| Formula | Symmetry | System | experiment | Functional | Volume [Å³/atom] |
|---|---|---|---|---|---|
| Zr2AuGa | I4/mmm, tetragonal | - | - | HSE06 | 19 |
| AgPbBi | C2/m, monoclinic | - | - | PBEsol | 28 |
| gallium(II) oxide | Immm, orthorhombic | - | - | r²SCAN | 13 |
| Co5Ti | Amm2, orthorhombic | - | - | EAM (force field) | 12 |
| Sc2ZnIn | P4/mmm, tetragonal | - | - | HSE06 | 21 |
| Mg4ScAg | P4/mmm, tetragonal | - | - | AM05+SOC | 21 |
| Rb2CsNbO4 | I-42m | - | - | HSE06 | 25 |
| Y3PtNi2 | P4/mmm, tetragonal | - | - | optPBE-vdW | 20 |
| Zr6AlGa2C3 | C2/m, monoclinic | - | - | PET-OMAD-S (machine-learned potential) | 17 |
| PbSc2RuO6 | R3, rhombohedral | (0001) biaxial strain, ε = +2% | - | r²SCAN | 13 |
| MgCrCl6 | R-3, rhombohedral | - | - | PBEsol | 21 |
| LaCrO4 | I41/a | - | - | HSE06 | 13 |
| VMo2 | I4/mmm, tetragonal | - | - | SCAN+rVV10 | 15 |
| MgZn2F6 | P-31m, trigonal | under 8 GPa pressure | - | vdW-DF-cx | 11 |
| Mn3GaC | Pm-3m, cubic | - | volume 11.83 Å³/atom (diffraction) | HSE06 | 14 |
| CoAuBi3 | P2_1/m, monoclinic | (001) biaxial strain, ε = +2% | - | r²SCAN | 25 |